{"compound": "dhcp Pd", "space_group": "P6_3/mmc", "system": "+2% biaxial strain in the (0001) plane", "method": "DFT (PBE)", "volume [Å³/atom]": 16, "experiment": "unstrained Pd (Fm-3m): volume 14.71 Å³/atom (diffraction)"}
{"compound": "Mn2SiMoO7", "space_group": "Cm", "method": "MACE-MPA-0 (machine-learned potential)", "Voigt–Reuss–Hill shear modulus [GPa]": 42.00, "Young's modulus (Voigt–Reuss–Hill average) [GPa]": 110.4, "Poisson's ratio from the Hill-averaged bulk and shear moduli": 0.315, "longitudinal wave speed cL in a polycrystal [km s⁻¹]": 6.288, "polycrystalline shear wave velocity [km s⁻¹]": 3.271, "θD^el [K]": 459.9}
{"compound": "Ag3As", "space_group": "Pm-3m", "method": "PET-OMAD-S (machine-learned potential)", "volume [Å³/atom]": 17}
{"compound": "CaCd5O6", "space_group": "P-62m", "method": "MACE-MPA-0 (machine-learned potential)", "volume [Å³/atom]": 16}
{"compound": "Lu2V17C3", "space_group": "R-3m", "method": "DFT (PBE)", "lattice parameter a [Å]": 8.939, "cell parameter along the c axis [Å]": 13.42}
{"compound": "ordered In0.4Ga0.2Al0.4N", "space_group": "R3m", "method": "PET-OMAD-S (machine-learned potential)", "volume [Å³/atom]": 13}
{"compound": "InAl7N8", "space_group": "Cm", "system": "-0.8% uniaxial strain along [100]", "method": "DFT (PBEsol)", "strain energy Es [meV atom⁻¹]": 0.656, "uniaxial stress (+ tensile, − compressive) [GPa]": -2.271}
{"compound": "PtNi3SiGe3", "space_group": "Pm", "method": "PET-OMat-S (machine-learned potential)", "remark": "without LO-TO splitting", "highest Γ-point phonon frequency [cm-1]": 338}
{"compound": "ordered W0.25Mo0.75Se0.5Te1.5", "space_group": "Cm", "system": "-1% uniaxial strain along [010]", "method": "rev-vdW-DF2", "maximum distance from W to its first-shell neighbors [Å]": 2.731, "strain averaged over the two transverse directions [%]": 0.200}
{"compound": "MnP-type NiSi", "space_group": "Pnma", "method": "rev-vdW-DF2", "density of states N(E) averaged over approximately EF ± 0.2 eV [states/eV per atom]": 0.257}
{"compound": "La2ScInO6", "space_group": "P4/mmm", "method": "DFT (PBE)", "CBM effective mass [m_e]": 1.13}
{"compound": "FeCo3", "space_group": "P4/mmm", "method": "r2SCAN meta-GGA", "magnetic moment per atom [μ_B/atom]": 2.0}